Calculated properties

Crystal; Symmetry; measured; Functional; Energy of formation [eV/atom]
molybdenum(IV) sulfide; P-6m2, #187; MoS2 (P63/mmc): formation enthalpy -275.7 kJ/mol (298 K); r2SCAN+rVV10; -1.0
Ta3Co5B2; P4/mbm, #127; -; r2SCAN; -0.4
Rb2LiBaBr5; Cmc2_1, #36; -; r2SCAN+rVV10; -2.1
Sc4RhZn; F-43m; -; r2SCAN; -0.5
Pt2NiSn; P4/mmm, #123; -; r2SCAN; -0.3
RbPuTe2; R-3m, #166; -; r2SCAN+rVV10; -1.5
Rb3Pa3US8; R-3m; -; r2SCAN+rVV10; -1.8
CaLaPd4Ga2; P-6m2, #187; -; r2SCAN; -0.8
Sr2MgTe3; Pnma, #62; -; r2SCAN+rVV10; -1.6
Zn2Fe3VO8; C2/m, #12; -; r2SCAN+U; -1.9
La4PTeS2; P2/m; -; r2SCAN+rVV10; -2.1
RhIr3Si4; Pm, #6; -; r2SCAN; -0.8
CaMg14NiO16; Pmmm, #47; -; r2SCAN+U; -2.9
silver indium ditelluride; Pna2_1, #33; AgInTe2 (I-42d): formation enthalpy -115 kJ/mol, or -0.298 eV per atom (at 298 K, by electromotive force measurements); r2SCAN+rVV10; -0.3
La3CoGe2; Pnma, #62; -; r2SCAN; -0.7
Ba4Ag6F19; I23, #197; -; r2SCAN; -2.5
K3Fe2(PO4)3; C2/c, #15; -; r2SCAN+U; -2.4
EuGa2O4; Ama2, #40; -; r2SCAN; -2.4
Ca3Ag2Zn2Sb4; P-3m1, #164; -; r2SCAN+rVV10; -0.7
KLiCrSe3; P2_1/m, #11; -; r2SCAN; -1.0
CaV2Ir2; I4/mmm, #139; -; r2SCAN; -0.5
Ba2Pt4InGe3; P-4m2, #115; -; r2SCAN; -0.8
TiIr3Zn2; Cmmm, #65; -; r2SCAN; -0.6
Rb2TlBr5; I4mm, #107; -; r2SCAN+rVV10; -1.3
RbLuO2; P63/mmc; -; r2SCAN; -2.9
Y2Ni4ZnSn3; P-4m2, #115; -; r2SCAN; -0.5
RbLaP2S6; P2_1/c, #14; -; r2SCAN+rVV10; -1.2
MnSnOCl2; Cmcm, #63; -; r2SCAN+U+rVV10; -1.5
LaPd5Ge2; Immm, #71; -; r2SCAN; -0.7
cadmium sulphite; R-3, #148; -; r2SCAN; -1.4
PrNiO3; Pnma; -; r2SCAN+U; -2.4
Sr2Rh3Ge2; Pmma, #51; -; r2SCAN; -0.6